First-principles data

With GGA-PBE, we obtain for Ni3Pt in P2/m, monoclinic a mass per unit volume of 12.37 g/cm^3, a mean nearest-neighbor separation of 2.499 Å, a cell parameter a of 2.591 Å, a b-axis length of 4.328 Å, a c-axis length of 4.445 Å and an interaxial angle β in the conventional cell of 91.93 deg.
With r²SCAN+rVV10, we obtain for ZnCdH2F2 in Cmmm, orthorhombic (using the MgZnH2F2 cell parameters) a calculated smallest direct gap of 2.185 eV.
Calculations on Nb3Zr2C2N3 in R3m, rhombohedral with AM05 yield an atomic volume of 11.2 Å^3/atom.
With LDA, we obtain for ZrTaN2 in P-6m2 a mass per unit volume of 11.46 g/cm^3, a mean nearest-neighbor separation of 2.202 Å, a cell parameter a of 3.021 Å, a c-axis length of 5.505 Å and a ⟨d_NN⟩ (Zr site, 6-fold coordination) of 2.264 Å.
Calculations on Sc4YN5 in Immm, orthorhombic (ε_biax = +1.6% in the (001) plane) with r²SCAN yield an atomic volume of 12.4 Å^3/atom.
Calculations on Al3RuTi2 in I-4m2, tetragonal (ε_biax = -1.2% in the (001) plane) with GGA-PBEsol yield a cell parameter a of 3.976 Å, a c-axis length of 22.93 Å, a mass per unit volume of 5.089 g/cm^3, a mean nearest-neighbor separation of 2.666 Å, a distance from aluminum to the closest atom in its first coordination shell of 2.593 Å and a first-shell Al bond distance (max.) of 2.911 Å.
With GGA-PBE, we obtain for Ga4AsPSb2 in Pm, monoclinic a ⟨d_NN⟩ (Ga site, 4-fold coordination) of 2.568 Å.
Calculations on BaSrZr2O6 in P4/mmm (at 6 GPa) with HSE06@PBE yield a calculated band gap E_g of 5.23 eV.
Calculations on GdOBr (gadolinium oxybromide) in P4/nmm, tetragonal with LAK yield a calculated band gap E_g of 4.67 eV.
With r²SCAN, we obtain for Pd in Fm-3m an atomic volume of 14.9 Å^3/atom. In the lab, it shows a volume of 14.71 Å³/atom (diffraction).
Calculations on a sheet of NbWReS6 with GGA-PBE yield a heat of formation of -0.86 eV atom⁻¹.
With r²SCAN+rVV10, we obtain for NiCoHfSi2 in I-4m2, tetragonal a calculated band gap E_g of 0.00 eV.